Calculated properties

PET-MAD-S 1.6 (machine-learned potential) gives trigonal Cd8SeS3Te4 (P3m1) an atomic volume of 31 Å^3/atom.

DFT-PBE gives triclinic Ta3Nb3P2N4 (P1) an atomic volume of 13 Å^3/atom.

DFT-PBEsol gives triclinic Mg4SnGeSi2N8 (P1) an atomic volume of 12 Å^3/atom.

MACE-MPA-0 (machine-learned potential) gives orthorhombic SnGeN2 (Ima2) an atomic volume of 14 Å^3/atom.

PET-OMAD-S (machine-learned potential) predicts that orthorhombic HfTiN2 (hafnium titanium nitride) (Pmmn) has an atomic volume of 10 Å^3/atom.

Experimentally, PdSe2 (Pbca) has a volume of 21.20 Å³/atom (diffraction). PET-MAD-S 1.6 (machine-learned potential) predicts that cubic PdSe2 (palladium diselenide) (Pa-3) has an atomic volume of 20 Å^3/atom.

DFT-r2SCAN gives cubic MgZn3O4 (magnesium zinc oxide) (Pm-3m) an atomic volume of 10 Å^3/atom.

MACE-MPA-0 (machine-learned potential) gives rhombohedral MgZnO2 (magnesium zinc oxide) (R3m) an atomic volume of 12 Å^3/atom.